{"compound": "tetragonal Au₂InGaTe₄", "space_group": "No. 121", "method": "r²SCAN", "bulk modulus K [GPa]": 51}
{"compound": "trigonal Cr₄Zn₂CS", "space_group": "No. 164", "method": "PBEsol", "remark": "not the ground state", "ΔH_f [eV atom⁻¹]": 0.0}
{"compound": "trigonal GaAlNAs", "space_group": "No. 156", "method": "PBEsol", "volume [Å3/atom]": 16}
{"compound": "tetragonal Cs₂AgSnBr₅Cl", "space_group": "No. 107", "method": "PET-OMAD-S (machine-learned potential)", "min. optical phonon freq. at Γ (imag. as negative) [cm-1]": 17.21}
{"compound": "triclinic C₁₀H₈Br₂F₂N₂Pd", "space_group": "No. 2", "system": "external pressure of 1 GPa", "method": "r²SCAN-L", "computed band gap [eV]": 2.3}
{"compound": "monoclinic GaAl₅P₄As₂", "space_group": "No. 8", "system": "(001) in-plane biaxial strain of -2%", "method": "HSE06@PBE", "computed band gap [eV]": 2.1}
{"compound": "Re2Se3Te", "space_group": "P3m1", "method": "r²SCAN+rVV10", "calculated density [g cm⁻³]": 9.283, "mean NN distance [angstrom]": 2.543, "unit cell dimension a [angstrom]": 3.438, "c [angstrom]": 12.88, "⟨d⟩ from the Re site to its 6 NNs [angstrom]": 2.561}
{"compound": "C11b molybdenum digermanide", "system": "(100) in-plane biaxial strain of -2.4%", "method": "PBEsol+DMFT", "largest persistent d-electron local moment in the paramagnet [Bohr magnetons]": 0.060, "maximum instantaneous local moment of a d shell [Bohr magnetons]": 1.701, "quasiparticle mass enhancement": 1.074}
{"compound": "rhombohedral InFeB₂O₆", "space_group": "No. 148", "system": "120° spiral spin structure", "method": "HSE06", "computed band gap [eV]": 3.7}
{"compound": "In3Se2S", "space_group": "P3m1", "method": "SG4", "remark": "doubtful: it includes the strain energy of another functional's geometry", "ΔH_f [eV atom⁻¹]": -0.4}
{"compound": "rhombohedral ordered In₂Se₀.₅S₀.₅", "space_group": "No. 166", "method": "MACE-MPA-0 (machine-learned potential)", "volume [Å3/atom]": 28}
{"compound": "Mg4Co", "space_group": "Ibam", "method": "EAM (force field)", "remark": "doubtful: it relaxed to a cell whose proportions differ from the given one's by over 8%", "volume [Å3/atom]": 21}
{"compound": "CdHfF6", "space_group": "R-3", "method": "RPA@r²SCAN", "remark": "doubtful: it includes the strain energy of another functional's geometry", "ΔH_f [eV atom⁻¹]": -3.3}
{"compound": "monoclinic AuBi₃O₆", "space_group": "No. 10", "method": "SevenNet-l3i5+D3(BJ) (machine-learned potential)", "polycrystalline shear modulus in the Voigt-Reuss-Hill approximation [GPa]": 25.81, "VRH Young's modulus [GPa]": 69.76, "ν_VRH": 0.352, "longitudinal sound speed in the polycrystalline material [km s⁻¹]": 3.364, "polycrystalline shear wave velocity [km s⁻¹]": 1.609, "Debye temperature (elastic) [K]": 216.9}
{"compound": "orthorhombic strontium zirconium trioxide", "space_group": "No. 63", "method": "rigid-ion Morse (force field)", "volume [Å3/atom]": 14, "measured": "SrZrO3 (Pnma): volume 13.79 Å³/atom (diffraction)"}
{"compound": "Sc4SbTeSeS", "space_group": "P2/m", "method": "r²SCAN", "ΔH_f [eV atom⁻¹]": -1.6}
{"compound": "orthorhombic BaCa₂Sn", "space_group": "No. 63", "system": "(001) in-plane biaxial strain of +1.6%", "method": "PBEsol", "volume [Å3/atom]": 39}
{"compound": "Mg6Pd2AlGa", "space_group": "Pmm2", "system": "+0.5% uniaxial strain along [010]", "method": "HSE06", "volume [Å3/atom]": 19}
{"compound": "MoSe2", "space_group": "P-6m2", "system": "at 2 GPa", "method": "DSH", "computed E_g (direct) [eV]": 1.867, "median optical transition energy [eV]": 4.267, "measured": "MoSe2 (P63/mmc) at ambient pressure: smallest direct gap 1.42 eV (bulk)"}
{"compound": "hexagonal Sc₂Al", "space_group": "No. 194", "system": "(10-10) in-plane biaxial strain of +1%", "method": "WC", "density of electronic states g(E) within roughly 0.2 eV on either side of the Fermi level [states/eV per atom]": 1.343}
{"compound": "triclinic C₁₆H₁₀HgN₄O₂", "space_group": "No. 2", "system": "external pressure of 2 GPa", "method": "HSE06+D3(BJ)", "computed band gap [eV]": 2.4}
{"compound": "tetragonal Sc₃Rh₂Pt", "space_group": "No. 123", "system": "(001) in-plane biaxial strain of -2%", "method": "r²SCAN", "remark": "doubtful: the k-mesh, or the interpolation on it, may be too coarse", "volume [Å3/atom]": 17}
{"compound": "Co6PtGe4", "space_group": "P3m1", "system": "+1.5% biaxial strain in the (0001) plane", "method": "TASK", "density of electronic states g(E) within roughly 0.4 eV on either side of the Fermi level [states/eV per atom]": 0.849, "DOS spin polarization near E_F [%]": -59.02, "maximum spin magnetic moment on a single atom [Bohr magnetons]": 2.019}
{"compound": "rhombohedral AlZn₂SbO₆", "space_group": "No. 146", "system": "with the lattice vectors of ScZn₂SbO₆", "method": "TASK", "electron band mass [m_0]": 0.31}
{"compound": "Ag4In3Sn2Sb", "space_group": "P3m1", "method": "PBEsol", "ΔH_f [eV atom⁻¹]": 0.0}
{"compound": "B4 magnesium selenide", "system": "uniaxial strain ∥ [1-100]: -2.25%, transverse dimensions constant", "method": "GLLB-SC", "computed E_g (direct) [eV]": 5.151, "measured": "unstrained MgSe (zinc blende, F-43m): band gap 4.05 eV (300 K)"}
{"compound": "tetragonal YCu₂Ga₂", "space_group": "No. 129", "method": "r²SCAN-L", "remark": "doubtful: it includes the strain energy of another functional's geometry", "ΔH_f [eV atom⁻¹]": -0.4}
{"compound": "orthorhombic Cs₂PdO₂", "space_group": "No. 71", "method": "CAM-B3LYP", "computed E_g (direct) [eV]": 6.181}
{"compound": "monoclinic FeTi₂Si₂", "space_group": "No. 12", "method": "PBEsol", "ΔH_f [eV atom⁻¹]": -0.8}
{"compound": "IrSe2", "space_group": "Pa-3", "method": "HSE06", "ν_VRH": 0.308, "longitudinal sound speed in the polycrystalline material [km s⁻¹]": 4.798, "polycrystalline shear wave velocity [km s⁻¹]": 2.529, "Debye temperature (elastic) [K]": 320.9}
{"compound": "orthorhombic Ga₂AlAs₃", "space_group": "No. 22", "method": "r²SCAN", "remark": "doubtful: it includes the strain energy of another functional's geometry", "ΔH_f [eV atom⁻¹]": 0.0}
{"compound": "Sr3Fe2O4F2", "space_group": "I4/mmm", "method": "r²SCAN+rVV10", "volume [Å3/atom]": 14}